DFT results

Crystal	Space group	Case	Method	Remark	Result	observed
barium strontium titanium oxide Ba₃Sr₂Ti₅O₁₅	C2/m, monoclinic	-	RPBE	of the electrons alone, at long wavelengths	index of refraction (n) 2.56; double refraction 0.00305	Ba0.6Sr0.4TiO3 (alloy, Pm-3m): refractive index 2.25 (film, at 800 nm, Mn-doped)
klockmannite CuSe	-	-	BEEF-vdW	-	V/N 21 A^3/atom	volume 19.31 Å³/atom (diffraction)
calcium germanide Ca₂Ge	Pnma, orthorhombic	-	BLYP	-	V/N 29 A^3/atom	Ca2Ge (P63mc): volume 31.39 Å³/atom (diffraction)
wurtzite CdS	-	-	revTPSS	without LO-TO splitting	highest phonon wavenumber at q = 0 (without LO–TO splitting) 285 1/cm	CdS (F-43m): highest zone-centre phonon 246 cm⁻¹ (film, 4.1 nm, 100 K, in situ resonant Raman)
barium silver tin sulfide BaAg₂SnS₄	I222, orthorhombic	using the r²SCAN-relaxed structure	PBEsol-1/2	-	computed smallest direct gap 2.03 eV	-
lithium zinc germanide Li₂ZnGe	F4̄3m, cubic	using the r²SCAN-relaxed structure	DD-r2SCANH with spin-orbit coupling	-	computed band-gap energy 0.4 eV	-
chalcopyrite CdSnP₂	-	-	MS2	-	compressional wave velocity v_p 4.64 km s⁻¹; transverse sound velocity 2.48 km s⁻¹; Debye characteristic temperature 277 K	Debye temperature 264 K (chalcopyrite)
intermetallic ZrPd	Cmcm, orthorhombic	-	r2SCAN	-	a 3.374 angstrom; length of lattice vector b 10.415 angstrom; unit-cell edge length c 4.335 angstrom	-